Computed values

| compound | symmetry | case | functional | remark | result | measured |
|---|---|---|---|---|---|---|
| KYF4 | R-3m, #166 | - | optB86b-vdW | doubtful | hole mass (harmonic mean over directions) 4.342 m_e | - |
| CsCl-type MgPd | Pm-3m, #221 | - | rVV10 | - | volume 16 Å³/atom | volume 15.19 Å³/atom (diffraction) |
| Cr3Co3Bi2 | P-6m2, #187 | - | MACE-MPA-0 (machine-learned potential) | - | shear modulus (Hill average) 17.37 GPa; Young's modulus (Hill average) 46.87 GPa; elastic constant C11 52.17 GPa; elastic constant C12 39.86 GPa; elastic constant C13 39.17 GPa; elastic constant C33 179.8 GPa | - |
| ordered GaSe0.75S0.25 | P3m1, #156 | P3m1 order with 0% unlike pairs | PET-MAD-S 1.6+D3(BJ) (machine-learned potential) | - | energy relative to the P3m1 order with 17% unlike pairs -0.496 meV/atom | - |
| PdPtSi2 | Pmc21 | - | SevenNet-l3i5 (machine-learned potential) | - | volume 15 Å³/atom | - |
| RhCd2 | P4/mmm, #123 | +1.6% biaxial strain in the (001) plane | DFT (PBE) | - | density of states within about 0.2 eV of the Fermi level 0.391 states/eV per atom; mean Fermi velocity 7.009 10⁵ m/s | - |
| ordered Ta0.5Nb0.5MoC | P3m1, #156 | P3m1 order with 20% unlike pairs | PET-OMat-S (machine-learned potential) | - | energy of formation -0.4 eV/atom | - |
| zincblende ZnS | F-43m, #216 | -0.8% uniaxial strain along [001] | Stillinger-Weber (force field) | - | lowest optical phonon at the zone centre (negative if imaginary) 473.8 cm⁻¹ | - |
| W3GeSi5 | Cm, #8 | - | PET-OMAD-S (machine-learned potential) | - | volume 14 Å³/atom | - |
| TiIn | Pm-3m, #221 | on the lattice of HfIn | AM05 | - | net moment 0.3 μB/atom | - |
| ordered Ba0.5Ca0.5H2 | Pmn2_1, #31 | - | SevenNet-l3i5 (machine-learned potential) | - | energy of formation -0.5 eV/atom | - |
| WNb | Pm-3m | - | DFT (r2SCAN) | without LO-TO splitting | top optical phonon 234 cm-1 | - |
| hexagonal Cr2N | - | +1.5% biaxial strain in the (0001) plane, other dimensions held | PW91 | - | density of states within about 0.2 eV of the Fermi level 1.044 states/eV per atom | - |
| ordered W0.5Mo0.5S2 | P-6m2, #187 | +3% biaxial strain in the (0001) plane, other dimensions held | PBE+D3(BJ) | without LO-TO splitting | top optical phonon 452 cm-1 | - |
| hcp Hf | - | - | DFT (PBEsol) | - | density of states within about 0.2 eV of the Fermi level 0.790 states/eV per atom; mean Fermi velocity 3.952 10⁵ m/s | - |
| BaSrZr2O6 | Pmm2 | - | DFT (r2SCAN) | - | mean electron mass 0.60 m_e | - |
| InGaAlP3 | Cm | - | PBE+D3 | - | calculated smallest direct gap 1.111 eV | - |
| ordered CuInS0.5Se1.5 | C2, #5 | +4.5% biaxial strain in the (100) plane, other dimensions held | DFT (LDA) | - | mean in-plane stress, positive in tension 5.625 GPa | - |
| NbSe2 | - | two-dimensional crystal, +1.5% uniaxial strain in its plane, at right angles to a shortest lattice vector | MACE-MPA-0 (machine-learned potential) | - | energy relative to the unstrained cell 1.665 meV/atom; uniaxial stress, positive in tension 1.011 N/m | - |
| AlB7P8 | Imm2 | - | PBE+D3(BJ) | - | volume 16 Å³/atom | - |
| WS2 | - | two-dimensional crystal, +0.5% biaxial strain in its plane | DFT (PBE) | doubtful | hole mass (harmonic mean over directions) 2.393 m_e | - |
| Nb2RuCu | P4mm, #99 | - | DFT (PBEsol) | - | volume 15 Å³/atom | - |
| ZnIn2Te4 | I-4 | +1.6% biaxial strain in the (001) plane | DFT (PBE) | - | energy relative to the unstrained cell 1.989 meV/atom; mean in-plane stress, positive in tension 0.567 GPa | - |
| TiTa3Co8 | P3m1 | +1.5% uniaxial strain along [0001] | DFT (LDA) | - | mean transverse strain -0.394 % | - |
| ordered Hg0.8Zn0.2Se | R3m, #160 | -1% biaxial strain in the (0001) plane | DFT (PBEsol) | - | volume 27 Å³/atom | - |
| 2H-CuInO2 | P6_3/mmc, #194 | - | DFT (PBEsol) | - | lowest optical phonon at the zone centre (negative if imaginary) 35.63 cm⁻¹ | - |
| Cd2Hg2STe3 | Pm | - | Stillinger-Weber (force field) | - | bulk modulus 48 GPa | - |
| AlB3N2P2 | P3m1 | - | DFT (LDA) | doubtful: it includes the strain energy of another functional's geometry | energy of formation -0.2 eV/atom | - |
| Au3In2 | P-3m1, #164 | +2% biaxial strain in the (0001) plane | DFT (PBE) | - | density of states within about 0.2 eV of the Fermi level 0.297 states/eV per atom; energy relative to the unstrained cell 7.578 meV/atom; mean in-plane stress, positive in tension 2.668 GPa | - |
| ordered In0.75Ga0.25Te0.5Se0.5 | - | two-dimensional crystal, -2% uniaxial strain in its plane, at right angles to a shortest lattice vector | hybrid DFT (HSE06) | - | calculated band gap 2.1 eV | - |
| ordered In0.5Ga0.5N | P4/mmm, #123 | - | DFT (r2SCAN) | - | volume 11 Å³/atom | - |
| wolframite NiWO4 | - | - | PW91 | - | hole mass (harmonic mean over directions) 2.357 m_e; largest spin moment on one atom 1.552 μB | ordered moment 2.25 μB (for Ni, by neutron diffraction, on a single crystal) |